Experimentally, In2Se3 (beta' (monoclinic, layered), C2/m) has a bulk modulus of 41.7 GPa (powder, synchrotron XRD in diamond anvil cell). According to r²SCAN+rVV10, indium sesquiselenide (In2Se3) [Imm2, No. 44] has a bulk modulus of 29 GPa.
At the r²SCAN+U level, Mn2FeNbO6 [R3] shows a bulk modulus of 167 GPa.
At the r²SCAN level, Ca5In6Mg [Immm, No. 71] shows a bulk modulus of 39 GPa.
At the r²SCAN level, Ba2Ga7Zn [P-4m2, No. 115] shows a bulk modulus of 54 GPa.
Experiment gives La4Ni3O10 (monoclinic trilayer Ruddlesden-Popper, P21/c) a bulk modulus of 188 GPa (powder, 300 K, high-pressure synchrotron XRD). At the r²SCAN+U level, La-4310 (La4Ni3O10) [I4/mmm, No. 139] shows a bulk modulus of 178 GPa.
According to r²SCAN+rVV10, CsI3Yb [Pnma, No. 62] has a bulk modulus of 19 GPa.
At the r²SCAN level, AgAu6Pd5 [Cmmm, No. 65] shows a bulk modulus of 162 GPa.
According to r²SCAN, Fe8Hf3W [R3m, No. 160] has a bulk modulus of 171 GPa.
At the r²SCAN level, BMg2Pt5 [I4mm, No. 107] shows a bulk modulus of 151 GPa.
At the r²SCAN+rVV10 level, NaSe2Sm [R-3m, No. 166] shows a bulk modulus of 42 GPa.
At the r²SCAN+U level, alpha-dinickel diphosphate [P2_1/c, No. 14] shows a bulk modulus of 138 GPa.
According to r²SCAN, MgRu2Ga2 [P4/mbm] has a bulk modulus of 165 GPa.
According to r²SCAN, NbBe3 [R-3m] has a bulk modulus of 159 GPa.
At the r²SCAN level, Mg11RhSr [C2/m, No. 12] shows a bulk modulus of 42 GPa.
According to r²SCAN, Al9Fe3Y [C2/m, No. 12] has a bulk modulus of 111 GPa.
At the r²SCAN level, PdPtRhSn [Pmmm, No. 47] shows a bulk modulus of 203 GPa.